{"compound": "V2AlC MAX phase", "space_group": "P63/mmc", "method": "r²SCAN", "r2SCAN resistivity of a square wire of width 8 nm at 300 K, including any spin-orbit correction [uOhm cm]": 22.0, "electron momentum relaxation time at 300 K (Drude model) [fs]": 15.6, "Ziman resistivity ρe-ph at T = 77 K (r²SCAN plus SOC correction, if any) [uOhm cm]": 1.08, "plasma energy ħω_p (r2SCAN) [eV]": 4.11, "temperature coefficient of the phonon-limited resistivity at 300 K (r2SCAN, with any spin-orbit correction) [% per K]": 0.458, "resistivity along the most resistive direction divided by that along the least resistive (r²SCAN, any spin-orbit correction included)": 4.44}
{"compound": "Al2SrSiO3N2", "space_group": "P212121", "method": "r2SCANh, of the electrons alone, at long wavelengths", "n_max − n_min": 0.028, "real part of the refractive index": 1.788}
{"compound": "GdTe3 (gadolinium tritelluride)", "space_group": "Cmcm", "method": "r²SCAN", "bulk modulus B [GPa]": 35}
{"compound": "Al10Ru2La", "space_group": "Cmcm", "method": "r²SCAN", "formation energy per atom [eV atom⁻¹]": -0.56}
{"compound": "NaLuO2", "space_group": "R-3m", "method": "r²SCAN", "bulk modulus B [GPa]": 98}
{"compound": "Zr3GaC", "space_group": "Pm-3m", "method": "r²SCAN", "formation energy per atom [eV atom⁻¹]": -0.62}
{"compound": "Ir3Ge7-type molybdenum antimonide", "method": "r²SCAN", "formation energy per atom [eV atom⁻¹]": 0.00}
{"compound": "Pd2Ge", "space_group": "Pnma", "method": "r²SCAN", "formation energy per atom [eV atom⁻¹]": -0.52}
{"compound": "Li2SnSeS2", "space_group": "Cmc21", "system": "(100) surface", "method": "r2SCAN+rVV10", "E_surf [J m⁻²]": 0.39}
{"compound": "alpha-PbO2-type germania", "experimental value": "GeO2 (P3121): formation enthalpy -554.6 kJ/mol, or -1.916 eV per atom (at 298 K, by fluorine reaction calorimetry)", "method": "r2SCANh", "formation energy per atom [eV atom⁻¹]": -1.80}
{"compound": "NbZrN", "space_group": "P4/nmm", "method": "r²SCAN", "net magnetic moment μ [μ_B/atom]": 0.00}
{"compound": "Y3NiSn2", "space_group": "Pnma", "method": "r2SCAN+rVV10", "modulus of elasticity in shear [GPa]": 38, "Young's modulus [GPa]": 97}
{"compound": "CuAgZn2", "space_group": "Fm-3m", "method": "r²SCAN", "net magnetic moment μ [μ_B/atom]": 0.00}
{"compound": "MgNaSb", "space_group": "P4/nmm", "method": "Boltzmann equation in r2SCAN", "wave-like tunneling fraction of the lattice thermal conductivity at 300 K from the Boltzmann transport equation with r2SCAN [%]": 3.78, "maximum-to-minimum directional phonon thermal conductivity ratio at 300 K from vdW-corrected r²SCAN": 1.7, "lowest directional κL at 300 K (r2SCAN+vdW) [W/(m K)]": 1.66, "r2SCAN+vdW average phonon linewidth-to-frequency ratio at 300 K [%]": 3.7, "mean phonon thermal conductivity κph at 300 K from r2SCAN (van der Waals interactions included for layered and chain compounds) [W/(m K)]": 2.44}
{"compound": "NiTeO4", "space_group": "I41md", "system": "temperature: 300, mass of: Te, mass: 209.0", "method": "Boltzmann equation in r2SCAN+U, with Te's mass set to 209", "mean relative phonon linewidth at 300 K (BTE, r2SCAN+U, one element's mass changed) [%]": 1.11, "interband tunnelling share of the lattice thermal conductivity at 300 K (Boltzmann equation, r²SCAN+U, modified mass for one element) [%]": 2.10, "proportion of heat-carrying phonon scattering caused by 4-phonon interactions at 300 K (Peierls-Boltzmann equation, r2SCAN with a Hubbard U correction, one element assigned a different mass) [%]": 3.7, "Λ50 at 300 K (phonon BTE, r2SCAN+U, mass of one element changed) [nm]": 75.5}
{"compound": "sphalerite (zinc sulphide)", "experimental value": "band gap 3.6 eV (sphalerite)", "method": "HSE", "calculated minimum direct band gap [eV]": 3.43}
{"compound": "Mn3Ag4O8", "space_group": "R32", "method": "r2SCAN+U", "lowest optical phonon frequency at Γ [cm^-1]": -17}
{"compound": "KH", "space_group": "Fm-3m", "system": "(100) surface", "method": "r²SCAN", "ionisation energy [eV]": 4.07}
{"compound": "Ga3InTe4", "space_group": "P63mc", "system": "temperature: 600, bands: hse06, doping: 19", "method": "Boltzmann transport with scattering in proportion to the density of states (r2SCAN's bands fitted to HSE06's, with spin-orbit coupling)", "Seebeck coefficient α at 600 K for 10¹⁹ cm⁻³ electron doping with relaxation time τ ∝ 1/DOS [μV K⁻¹]": -276, "Seebeck coefficient α at nh = 10¹⁹ cm⁻³ and T = 600 K with relaxation time τ ∝ 1/DOS [μV K⁻¹]": 211}
{"compound": "InAuTi6", "space_group": "Pm-3", "method": "GGA-PBEsol", "formation energy per atom [eV atom⁻¹]": -0.28}
{"compound": "ZnCdCa14O16", "space_group": "P4/mmm", "method": "HSE", "calculated electronic band gap Eg with SOC included [eV]": 4.46, "D_calc [g cm⁻³]": 3.83, "signed distance to the hull of all other phases (positive above) [meV/atom]": 25}
{"compound": "α-silver orthovanadate", "method": "Slack's formula on r2SCAN's elastic constants", "Slack-model lattice thermal conductivity κL at 300 K [W/(m K)]": 0.2}
{"compound": "Y2CaTe4", "space_group": "P2/m", "method": "r²SCAN", "highest principal lattice thermal conductivity (LTC) at 300 K from an r2SCAN phonon BTE calculation [W/(m K)]": 4.20}
{"compound": "SnTiSi", "space_group": "C2/c", "method": "r²SCAN", "D_calc [g cm⁻³]": 6.07, "signed distance to the hull of all other phases (positive above) [meV/atom]": 350, "cohesive energy (E_coh) [eV atom⁻¹]": 4.38, "DOS at EF [per eV per atom]": 0.38}
{"compound": "CrTa2", "space_group": "I4/mmm", "method": "r2SCAN+rVV10", "net magnetic moment μ [μ_B/atom]": 0.14}
{"compound": "AlInZn3O6", "space_group": "R3m", "method": "Boltzmann equation in r2SCAN", "wave-like tunneling fraction of the lattice thermal conductivity at 300 K from the Boltzmann transport equation with r2SCAN [%]": 0.89, "max/min LTC anisotropy at 300 K (DFT-r2SCAN + BTE)": 2.04, "smallest eigenvalue of the κL tensor at 300 K (r2SCAN-BTE) [W/(m K)]": 15.00, "mean fractional phonon linewidth at T = 300 K from r²SCAN Boltzmann transport calculations [%]": 1.02, "average lattice thermal conductivity at 300 K (r2SCAN) [W/(m K)]": 25.4}
{"compound": "BaNb2O11As2", "space_group": "R-3c", "system": "temperature: 100", "method": "r²SCAN", "highest principal lattice thermal conductivity (LTC) at 100 K from an r2SCAN phonon BTE calculation [W/(m K)]": 2.62, "r2SCAN-BTE orientationally averaged lattice thermal conductivity at 100 K in the isotopically pure limit [W/(m K)]": 2.42, "four-phonon contribution to the total scattering rate of heat-carrying phonons at 100 K (BTE, r2SCAN) [%]": 9.5, "r2SCAN BTE mean free path Λ50 at 50% thermal conductivity accumulation at 100 K [nm]": 16.1, "κL along a at 100 K (BTE, r2SCAN) [W/(m K)]": 2.62, "component of the lattice thermal conductivity tensor along b at 100 K (DFT-r2SCAN, BTE) [W/(m K)]": 2.62}
{"compound": "InBr2 (indium dibromide)", "space_group": "Pnna", "method": "strained cells' stresses (r2SCAN+rVV10)", "input longitudinal modulus for the AMSET calculation [GPa]": 23}
{"compound": "PtMn3(10-13)", "space_group": "P63/mmc", "method": "r²SCAN", "electron work function [eV]": 4.10}
{"compound": "HfZrS6", "space_group": "Pm", "system": "temperature: 300", "method": "Boltzmann equation in the hybrid HSE06+D3", "HSE06-BTE ⟨κl⟩ at 300 K [W/(m K)]": 12.84, "lowest directional lattice thermal conductivity at 300 K from the Boltzmann transport equation with HSE06 [W/(m K)]": 2.24, "κL,max/κL,min at 300 K (HSE06, BTE)": 10.54, "average phonon linewidth as a percentage of frequency at 300 K from a BTE calculation at the HSE06 level [%]": 0.93, "off-diagonal fraction κOD/κL at 300 K from phonon Boltzmann transport at the HSE06 level [%]": 0.74}
{"compound": "Co3U2Si", "space_group": "P63/mmc", "method": "r²SCAN", "D_calc [g cm⁻³]": 13.39, "signed distance to the hull of all other phases (positive above) [meV/atom]": -60, "cohesive energy (E_coh) [eV atom⁻¹]": 5.35, "DOS at EF [per eV per atom]": 0.83}
{"compound": "VHfO4", "space_group": "C2/m", "method": "r2SCAN+U", "calculated Kane parameter Ep for the transition across the lowest direct bandgap [eV]": 0.01, "calculated optical absorption edge minus bandgap [eV]": 0.11, "optical anisotropy Δn (589 nm)": 0.343, "refractive index at a wavelength of 589 nm": 2.22}